First-principles data

A sheet of Sn2S3Se was studied in PBEsol, where its computed minimum direct band gap equals 1.090 eV. HfSi7C8 (P3m1, No. 156) was studied in RPBE, where its computed minimum direct band gap equals 1.079 eV. Within revPBE, CaMgTe2 (P3m1) (+3.6% biaxial strain in the (0001) plane, other dimensions held) is found to have a computed minimum direct band gap of 2.184 eV. α-quartz silicon(IV) oxide (+1.2% biaxial strain in the (0001) plane) was studied in PBEsol+D3(BJ), where its computed minimum direct band gap equals 6.087 eV. In experiments on unstrained SiO2 (P42/mnm), the optical gap is 8.75 eV (single crystal, 290 K, optical absorption threshold). Ca2PbF6 (P-3m1, No. 164) was studied in PBE, where its computed minimum direct band gap equals 5.041 eV. Within HSE06@PBE, Pb2HfZrO6 (P4/mmm, No. 123) (at 3 GPa) is found to have a computed minimum direct band gap of 3.510 eV. Ag2GaAlO4 (C2/m, No. 12) was studied in HSE06@PBE, where its computed minimum direct band gap equals 2.719 eV. TaVO5 (I4mm) (on the lattice of TaNbO5) was studied in r²SCAN, where its computed minimum direct band gap equals 0.276 eV.